Calculated properties

r2SCAN+U gives Ba2LaFe2O7 (I4/mmm, tetragonal) a magnetisation of 0.64 T and a spin polarisation at Fermi level of 100 %.

r2SCAN meta-GGA predicts that CeCu2Al3 (P6/mmm) has a magnetisation of 0.12 T and a spin polarisation at Fermi level of 27 %.

r2SCAN+rVV10 gives C2H14Cl2CuN10O14 (P-1) a magnetisation of 0.029 T.

r2SCAN+rVV10 predicts that LiSc3Br8 (R-3m, rhombohedral) has a magnetisation of 0.073 T and a spin polarisation at Fermi level of 100 %.

r2SCAN meta-GGA predicts that Na3UV2S6 (C2/m, monoclinic) has a magnetisation of 0.34 T.

r2SCAN+rVV10 gives C12H20CuN10O6 (P-1, triclinic) a magnetisation of 0.027 T.

r2SCAN meta-GGA predicts that Zr3Co8Ni (R3m, rhombohedral) has a magnetisation of 0.75 T and a spin polarisation at Fermi level of -44 %.

r2SCAN meta-GGA gives Pd2RuO6 (P42/mnm, tetragonal) a magnetisation of 0.24 T and a spin polarisation at Fermi level of 70 %.

r2SCAN+rVV10 gives Sr8Au2N (C2/m, monoclinic) a magnetisation of 0.023 T and a spin polarisation at Fermi level of -9 %.

r2SCAN+U gives MnPtSbO6 (Pc) a magnetisation of 0.47 T.

r2SCAN meta-GGA gives Co6Pt12Cu (R-3, rhombohedral) a magnetisation of 0.72 T and a spin polarisation at Fermi level of -32 %.

r2SCAN+U gives Ca2AlMoO6 (P21/c) a magnetisation of 0.11 T.

r2SCAN meta-GGA gives Ti2FeRh9 (P4/mmm, tetragonal) a magnetisation of 0.23 T and a spin polarisation at Fermi level of 4 %.

r2SCAN+rVV10 gives Eu5Bi3 (P63/mcm, hexagonal) a magnetisation of 1.52 T and a spin polarisation at Fermi level of 99 %.

r2SCAN meta-GGA gives YbNiIr (Imma, orthorhombic) a magnetisation of 0.099 T and a spin polarisation at Fermi level of -62 %.

r2SCAN+rVV10 gives Cs2PuO2Br4 (P21/c, monoclinic) a magnetisation of 0.080 T.

r2SCAN+rVV10 gives RbK2Np3S8 (Cm, monoclinic) a magnetisation of 0.21 T.

r2SCAN meta-GGA gives ScRu3Ga2 (Cmmm, orthorhombic) a magnetisation of 0.10 T and a spin polarisation at Fermi level of -38 %.

r2SCAN+rVV10 predicts that Tl3Y2PaS6 (C2/m) has a magnetisation of 0.052 T and a spin polarisation at Fermi level of 25 %.

r2SCAN meta-GGA predicts that V5Cr (Cmmm, orthorhombic) has a magnetisation of 0.14 T and a spin polarisation at Fermi level of -8 %.

r2SCAN meta-GGA gives Sc3Ga3Si (Imm2, orthorhombic) a magnetisation of 0.047 T and a spin polarisation at Fermi level of 2 %.

r2SCAN meta-GGA predicts that KYbO2 (P63/mmc, hexagonal) has a magnetisation of 0.19 T. Experimentally, KYbO2 (R-3m) has a saturation moment per atom of 0.3675 μB (powder, 0.54 K, pulsed-field magnetization).

r2SCAN meta-GGA predicts that BaScCo4P4 (P4/mmm, tetragonal) has a magnetisation of 0.20 T and a spin polarisation at Fermi level of 0.0 %.

r2SCAN+U gives CeZnB5O10 (P21/c, monoclinic) a magnetisation of 0.074 T.

r2SCAN meta-GGA gives Pt2AlO6 (Pnnm, orthorhombic) a magnetisation of 0.12 T and a spin polarisation at Fermi level of -98 %.

r2SCAN+U predicts that MgCoRuO6 (P-31c, trigonal) has a magnetisation of 0.13 T and a spin polarisation at Fermi level of 100 %.

r2SCAN meta-GGA gives CeMgPd5P2 (P4/mmm, tetragonal) a magnetisation of 0.078 T and a spin polarisation at Fermi level of 9 %.

r2SCAN meta-GGA predicts that LaMn6As4 (P-6m2, hexagonal) has a magnetisation of 0.045 T and a spin polarisation at Fermi level of 8 %.

r2SCAN meta-GGA predicts that FeRh3Pt2 (P4/mmm, tetragonal) has a magnetisation of 0.17 T and a spin polarisation at Fermi level of 17 %.

r2SCAN meta-GGA predicts that HgCr5Se8 (C2/m) has a magnetisation of 0.54 T and a spin polarisation at Fermi level of 99 %.

r2SCAN meta-GGA gives CrMn4Co3 (P4/mmm, tetragonal) a magnetisation of 1.59 T and a spin polarisation at Fermi level of 84 %.

r2SCAN meta-GGA gives FePd2Pt8 (C2/m, monoclinic) a magnetisation of 0.45 T and a spin polarisation at Fermi level of 0.0 %.